compound, symmetry, case, theory, remark, result, expt.
Ga₂AlN₃, P6₃mc, +2.25% shear strain between [0001] and [11-20], PBE+D4, -, electron effective mass m* 0.22 m_0, -
ScY₃O₆, P3̄m1, -, MACE-MPA-0 (machine-learned potential), -, E_f -3.5 eV per atom, -
Ge₂BiSb₃Te₈, R3m, -0.5% biaxial strain in the (0001) plane, DFT (PBE), -, strain perpendicular to the (0001) plane 0.533 %, -
PbRuO₃, I4/mcm, -, DFT (PBEsol), doubtful, E_f -1.1 eV per atom, -
LaScO₃, P3m1, on the lattice of LaYO3, SCAN, -, calculated Eg^dir 3.975 eV, unstrained LaScO3 (Pnma): band gap 6.0 eV (onset of optical conductivity)
In₅AlSb₆, Cm, -, BLYP, -, calculated band gap 0.0 eV, -
ZrS2, P-3m1, -, DFT-LDA, -, volume 21 A^3/atom, -
PbFe2SnO6, P4/mmm, at 1.5 GPa, LDA+U, -, total magnetic moment per atom 0.8 μB/atom, -